crystal & symmetry & case & functional & remark & result & lab value \\
\hline
orthorhombic CrSi2 & Fddd & - & TASK & - & strong-absorption edge at α = 10 × 10⁴ cm⁻¹ 1.127 eV; R(589 nm) 51.15 %; 589 nm refractive index 4.870; optical extinction coefficient at a wavelength of 589 nm 2.328; 193 nm refractive index 2.970; optical extinction coefficient at a wavelength of 193 nm 3.300 & CrSi2 (P6222): refractive index = 2.458 (at 400 nm, polycrystalline film) \\
tetragonal HfNbO6Pb2 & P4/mmm & - & HSE12s+SOC & - & computed electronic band gap 0.00 eV & - \\
monoclinic ordered Hf0.75Zr0.25S2 & P2/m & - & r²SCAN+D3(BJ) & - & ΔE relative to the R-3m configuration 0.033 meV/atom & - \\
Rh6NiPt & Cmmm & - & HSE & - & magnetic moment 0.45 Bohr magnetons per atom & - \\
monoclinic IrSnTe4 & C2/m & P2/m ordering, 0% unlike pairs & HISS & - & average DOS within approximately ±0.4 eV of the Fermi level 0.316 states/eV per atom & - \\
Na2ZnSiS4 & I-4 & at 2 GPa & GGA-PBEsol & - & conduction-band effective mass 0.28 m_0 & - \\
cubic O7Si2Y2 & Fd-3m & - & r²SCAN & - & conduction-band effective mass 1.31 m_0 & - \\
cubic BaO6Pb2Ti & F-43m & - & EV93 & - & conduction-band effective mass 0.37 m_0 & - \\
monoclinic C10H8BrN3O2 & P21/m & ε_biax = +2% in the (001) plane & r²SCAN & - & computed direct band gap 2.623 eV & - \\
Y4CuAuZn2 & Pmm2 & - & MACE-MPA-0 (machine-learned potential) & - & G_VRH 33.17 GPa; aggregate Young's modulus Y (VRH) 85.17 GPa; νH 0.284; speed of sound (longitudinal, polycrystalline) 4.012 km s⁻¹; speed of sound (shear waves, polycrystal) 2.204 km s⁻¹; Debye temperature from elastic constants 258.3 K & - \\
monoclinic MgO6SbV & Cm & - & r²SCAN & doubtful & reciprocal of the direction-averaged inverse hole effective mass 6.456 m_0 & - \\
CdZn4SeTe4 & Cm & +2.4% shear strain between [0001] and [1-100] & Stillinger-Weber (force field) & - & E(ε) − E(0) 1.119 meV/atom; stress in shear 0.528 GPa & - \\
alpha-CdO4U & - & - & PBEsol+D3(BJ) & - & atomic volume 12.2 Å³/atom & CdO4U (Cmmm): volume = 14.09 Å³/atom (diffraction) \\
fct FePt & - & - & revTPSS & - & magnetic moment 1.64 Bohr magnetons per atom & net moment = 1.7 μB/atom \\
monoclinic AuCoIn6NiPd & Pm & ε_biax = -1.5% in the (001) plane & PET-OMat-S (machine-learned potential) & - & E(ε) − E(0) 3.861 meV/atom; half-trace of the in-plane stress tensor (compression negative) -2.128 GPa & - \\
CrVO4-type GaO4P & - & - & SCAN & doubtful: it includes the strain energy of another functional's geometry & ΔEf -2.35 eV/atom & GaO4P (trigonal, P3121): formation enthalpy = -2.441 eV/atom \\
LuScCu2O2Se2 & P4mm & -1.5% uniaxial strain along [110] & mBJ & - & median optical transition energy 5.970 eV & - \\
tetragonal MgS2Sn4Te3 & I4/mmm & - & PET-OMat-S (machine-learned potential) & - & ΔEf -0.40 eV/atom & - \\
tetragonal Br2HIn & I4/mcm & - & SG4 & doubtful: it relaxed to a cell whose proportions differ from the given one's by over 8% & computed electronic band gap 0.75 eV & - \\
tetragonal Cd3Pb3S2Te4 & P4mm & - & WC & - & average DOS within approximately ±0.4 eV of the Fermi level 0.259 states/eV per atom & - \\
tetragonal AlMg3Pd4 & P4/mmm & P4/mmm ordering, 50% unlike pairs & GGA-PBEsol & - & computed electronic band gap 0.00 eV & - \\
HfMnCoRh & F-43m & - & r²SCAN & - & average DOS within approximately ±0.2 eV of the Fermi level 0.316 states/eV per atom; mean Fermi speed 4.746 10⁵ m/s; electron spin polarization in an energy window around EF 67.49 %; highest spin magnetic moment among all atomic sites 3.848 Bohr magnetons & - \\
GdCoPb5 & P4/mmm & -1% biaxial strain in the (001) plane & SevenNet-l3i5 (machine-learned potential) & - & atomic volume 26.7 Å³/atom & - \\
tetragonal ordered PbZr0.5Ti0.5O3 & P4/mmm & - & r²SCAN & - & a-axis lattice constant 4.072 Å; c-axis length 8.061 Å; D_calc 8.067 g cm⁻³; mean NN distance 2.149 Å & - \\